First-principles data

formula; space group; case; measured; theory; remark; result
SrMg₂Pt; R3m; In_Mg (site 2 of 2), 12.5% In-doped; -; DFT-r2SCAN; -; "a-axis lattice constant 4.653 Å; unit-cell parameter c 16.88 Å; ⟨d_NN⟩ (dopant site, 6-fold coordination) 2.862 Å; volumetric strain based on volume per atom 0.136 %"
Sr2Pt3ZnGe4; C222; Si substituting for Ge (site 3 of 3), 1 in 12; -; DFT-r2SCAN; -; "a-axis lattice constant 6.229 Å; b 6.212 Å; unit-cell parameter c 10.16 Å; ⟨d_NN⟩ (dopant site, 5-fold coordination) 2.455 Å; volumetric strain based on volume per atom -0.457 %"
Ti3NbMn4; Pmmm; V substituting for Ti (14-fold site), 1 in 12; -; DFT-r2SCAN; -; "a-axis lattice constant 2.984 Å; b 4.215 Å; unit-cell parameter c 8.400 Å; ⟨d_NN⟩ (dopant site, 14-fold coordination) 2.724 Å; volumetric strain based on volume per atom -0.656 %"
KNaTa₂O₆; Amm2; Ti_Ta, 1 out of 6; -; DFT-r2SCAN; -; "a-axis lattice constant 7.936 Å; b 5.593 Å; unit-cell parameter c 5.595 Å; ⟨d_NN⟩ (dopant site, 6-fold coordination) 1.978 Å; volumetric strain based on volume per atom -0.661 %"
WMoAl2N4; P3m1; B substituting for N (next to 4 Al), 1 in 16; -; DFT-r2SCAN; -; "a-axis lattice constant 3.040 Å; unit-cell parameter c 11.38 Å; ⟨d_NN⟩ (dopant site, 4-fold coordination) 1.993 Å; volumetric strain based on volume per atom 2.313 %"
alpha′-Ag3In; Pm-3m; Ti substituting for In, 1 in 8; -; DFT-r2SCAN; -; "a-axis lattice constant 4.173 Å; ⟨d_NN⟩ (dopant site, 12-fold coordination) 2.914 Å; volumetric strain based on volume per atom -0.890 %"
Ga₄Al₂N₅P; Cm; -; -; DFT-r2SCAN; -; "a-axis lattice constant 12.13 Å; b 3.270 Å; unit-cell parameter c 7.764 Å"
Cu₂Al₃; P3̄m1; -; a = 4.106, c = 5.094 Å (powder); DFT-r2SCAN; -; "a-axis lattice constant 4.100 Å; unit-cell parameter c 4.994 Å"
Mg3VO4; Cmmm; Ca substituting for Mg (site 1 of 2), 1 in 12; -; DFT-r2SCAN; -; "a-axis lattice constant 6.063 Å; b 8.576 Å; unit-cell parameter c 3.005 Å; ⟨d_NN⟩ (dopant site, 6-fold coordination) 2.206 Å; volumetric strain based on volume per atom 3.241 %"
Li₃CeBi₂; P3̄m1; -; a = 4.679, c = 7.478 Å (200 K, diffraction); DFT-PBEsol; -; "a-axis lattice constant 4.653 Å; unit-cell parameter c 7.367 Å; density ρ 6.960 g/cc; mean nearest-neighbour (NN) spacing 2.884 Å; smallest interatomic separation 2.785 Å"
In₃AlPAs₃; Pm; -; -; DFT-r2SCAN; -; "a-axis lattice constant 7.272 Å; b 4.208 Å; unit-cell parameter c 7.290 Å"
Cd₃SeTe₂; P4̄m2; S_Te (site 2 of 3), 1 out of 8; -; DFT-r2SCAN; -; "a-axis lattice constant 4.506 Å; unit-cell parameter c 18.98 Å; ⟨d_NN⟩ (dopant site, 4-fold coordination) 2.581 Å; volumetric strain based on volume per atom -2.680 %"
K₃NO₃; I4cm; -; a = 7.269, c = 10.463 Å (diffraction); DFT-r2SCAN; -; "a-axis lattice constant 7.157 Å; unit-cell parameter c 10.37 Å"
HfZr₃P₄; Pm3̄m; -; -; DFT-r2SCAN; -; a-axis lattice constant 5.275 Å
Sc₂AlSi₂; C2/m; Ge_Si, 1 out of 12; -; DFT-r2SCAN; -; "a-axis lattice constant 6.786 Å; b 8.076 Å; unit-cell parameter c 3.935 Å; ⟨d_NN⟩ (dopant site, 9-fold coordination) 2.740 Å; volumetric strain based on volume per atom 0.452 %"
HfPtGe; P31m; -; -; DFT-r2SCAN; doubtful: the cell's symmetry or starting geometry may have kept it from a lower structure; a-axis lattice constant 6.723 Å